Simulation summary

Experimentally, TaN (hexagonal) has a formation enthalpy of -251 kJ/mol (298 K). We ran GGA-PBEsol on epsilon-tantalum mononitride (#189) and found that its formation energy is -1.37 eV per atom. When Ni₆CrSb (#123) is calculated with r²SCAN (remark: doubtful: the cells may be in different spin or electronic states, so their differences needn't come from the stated change), the density of states within about 0.2 eV of the Fermi level is 0.970 states/eV per atom, the spin polarisation near the Fermi level is 36.42 % and the largest spin moment on one atom is 2.731 μB. We ran vdW-DF2 on ZnY2GeN4 (I-42m) and found that its mean electron effective mass is 0.21 electron masses. When Mn₃NP (#63) (without spin polarization) is calculated with HSE, the theoretical band gap is 0.00 eV. When ordered SnSe₁.₅Te₀.₅ (#187) (at the lattice parameters of Ti₂Se₃Te) is calculated with HSE, the theoretical band gap is 0.00 eV. When hafnium germanate (#14) is calculated with GGA-PBEsol, the hole mass (harmonic mean over directions) is 1.804 m_e. When CoVSb (#216) (up-up-down-down antiferromagnetic order) is calculated with DFT-LDA, the largest spin moment on one atom is 0.630 μB and the energy relative to the parallel start is 46.66 meV per V atom. We ran r²SCAN on PdCr₃ (#223) (at the lattice parameters of V₃Pd) and found that its largest spin moment on one atom is 1.241 μB, its Poisson's ratio (Hill average) is 0.257, its longitudinal speed of sound in a polycrystal is 5.824 km/s, its transverse speed of sound in a polycrystal is 3.329 km/s and its elastic Debye temperature is 460.2 K. When Zr₆CSn (#148) is calculated with SevenNet-0 (machine-learned potential), the elastic constant C44 is 14.15 GPa, the Poisson's ratio (Hill average) is 0.413, the longitudinal speed of sound in a polycrystal is 4.062 km/s, the transverse speed of sound in a polycrystal is 1.562 km/s and the elastic Debye temperature is 190.7 K. We ran SevenNet-l3i5 (machine-learned potential) on TiTa₂HfO₈ (#10) (external pressure of 7.5 GPa) and found that its volume is 11.6 Å³ per atom. When C₆H₆N₂OSe₂ (#4) (at the lattice parameters of C₆H₆N₂OS₂) is calculated with HSE06+D3(BJ) (remark: doubtful), the mean electron effective mass is 5.01 electron masses. We ran GGA-PBEsol on CoPtNi4 (C2/m) and found that its theoretical band gap is 0.00 eV. We ran OFR2 on Fe₃Si₂ (#166) ((0001) biaxial strain, ε = -1.5%) and found that its volume is 12.0 Å³ per atom. Experimentally, PbSnO3 (phase not stated) has a density of 8.1 g/cm³. When lead metastannate (#127) is calculated with r²SCAN, the lattice constant a is 5.714 Å, the lattice constant c is 4.147 Å, the density is 9.172 g/cm³ and the mean distance to the nearest neighbour is 2.177 Å. We ran HSE on MoV₃C₄ (#123) (at the lattice parameters of V₃CrC₄) and found that its bulk modulus is 456 GPa. When NiCu₃Ti₁₂ (#139) is calculated with GGA-PBEsol, the volume is 15.1 Å³ per atom. Experiment gives unstrained Cu2ZnSiS4 (Pmn21) a volume of 18.26 Å³/atom (296 K, diffraction). When wurtzite-stannite copper zinc silicon sulfide (ε_[001] = +1.5%, uniaxial) is calculated with HSE, the volume is 18.4 Å³ per atom. We ran PET-MAD-S 1.6 (machine-learned potential) on ordered GaP₀.₅Sb₀.₅ (#156) and found that its volume is 24.4 Å³ per atom. When RbSeO₂F (#11) is calculated with HSE03, the theoretical smallest direct gap is 4.931 eV. When Na2YScTe4 (P2/m) is calculated with GGA-PBEsol, the formation energy is -1.24 eV per atom. When GdHgGa (P63/mmc) is calculated with SCAN+rVV10, the theoretical band gap is 0.00 eV. When BiInRbH (#156) (at the lattice parameters of CsInBiH) is calculated with rev-vdW-DF2, the bulk modulus is 14 GPa. When Pt₃FeMn₄ (#47) is calculated with BEEF-vdW, the net magnetic moment is 2.11 μB per atom. We ran HSE on Ge₂Sb₂Se₅ (#8) and found that its theoretical band gap is 0.20 eV.